First-principles data

Ta2WMo2O14 in C2/m by r2SCAN+rVV10 → density 5.84 g/cm³, energy above competing phases 27 meV/atom, cohesive energy 6.55 eV/atom
CuF6Ta in R-3 by r2SCAN → formation energy -2.91 eV/atom
N2O2RbThY2 in R-3m by r2SCAN+rVV10 → volume 16.4 Å³/atom
ScCo7Ga16 in C2/m by r2SCAN → formation energy -0.18 eV/atom
trirutile FeO6Ta2 by r2SCAN → volume 11.5 Å³/atom [measured: volume = 11.52 Å³/atom (diffraction)]
K5LaBi4Te10 in I41/a by r2SCAN+rVV10 → magnetic moment 0.00 μB/atom
ThCr2Si2-type LuIr2Si2 in I4/mmm by r2SCAN → volume 16.0 Å³/atom
Fe2Co3Ga in P-3m1, (11-21) surface by r2SCAN → surface energy 2.59 J/m2
CuPd(HCO3)(NO3)3 in P21 by r2SCAN+U+rVV10 → magnetic moment 0.00 μB/atom
AgAsCu2Se4 in I-42m by r2SCAN+rVV10 → formation energy -0.15 eV/atom
CsPmTe2 in R-3m by r2SCAN+rVV10 → formation energy -1.69 eV/atom
Mg9Zn8Mn8O25 in I4/mmm by r2SCAN → volume 9.9 Å³/atom
Lu2Ti2N3 in R-3m, dilute O solute by r2SCAN → heat of solution of O on N's site -6.70 eV, heat of solution of O on N's site at saturation 0.08 eV, change of volume by one atom of O on N's site -1.3 Å³
Ge2Y in Cmcm, (061) surface by r2SCAN (remark: perhaps lowered by a distortion) → surface energy 0.92 J/m2
NiO8Tc2 in P-3c1 by r2SCAN+U → calculated band gap once filled with Li 0.00 eV
B20 RhSi, (210) surface by r2SCAN → work function 4.89 eV
BaBiNbRu2Zr4 in P4/nmm by r2SCAN → formation energy -0.48 eV/atom
ScBO3 in C2/c, ion: Cu, by: interstitial, directions: 1 by a search for hops corrected in HSE06 (with a learned potential, which alone relaxed some or all structures) → migration barrier for interstitial Cu along the easiest path, by HSE06 1.61 eV
Sb6Ti5 in P-31c by r2SCAN → volume 23.3 Å³/atom
BeCdTe2 in I-42d by r2SCAN+rVV10 → shear modulus 24 GPa, Young's modulus 63 GPa
HfSi in Cmcm, (001) surface by PBEsol → work function 3.75 eV
orthorhombic Bi2Se3 in Pnma by r2SCAN+rVV10 → magnetic moment 0.00 μB/atom
FHNa2O12Sb2Te2 in Imm2 by HSEsol → calculated band gap 3.15 eV
O5Sc2V in Cmc21, (010) surface by r2SCAN+rVV10 → surface energy 1.15 J/m2
As7Cs4Ni3Ta2Zn2 in P-4m2 by r2SCAN+rVV10 → volume 24.7 Å³/atom
LaMgO6SbSr in P21, (010) surface by r2SCAN → surface energy 1.50 J/m2
As2Ca3Mg2Te2 in P-3m1 by r2SCAN+rVV10 → formation energy -1.47 eV/atom
Be7SnTe32Zn24 in P-43m by HSEsol → magnetic moment 0.00 μB/atom
Nd2O3 in R-3c by r2SCAN → bulk modulus 125 GPa [measured: Nd2O3 (A-type hexagonal, P-3m1): bulk modulus = 135.6 GPa (298 K, EDXRD)]
Pb2Os2O7 in Fd-3m by r2SCAN → largest atomic moment 0.92 μB, magnetisation 0.00 T, lead of parallel spins over the best other order -100 meV per magnetic atom
Cd4FeMn2Ni4 in P4/mmm by r2SCAN → shear modulus 29 GPa, Young's modulus 75 GPa
Er2IrK3S6 in C2/m, (10-1) surface by r2SCAN (remark: 4f levels left out) → ionization potential 3.90 eV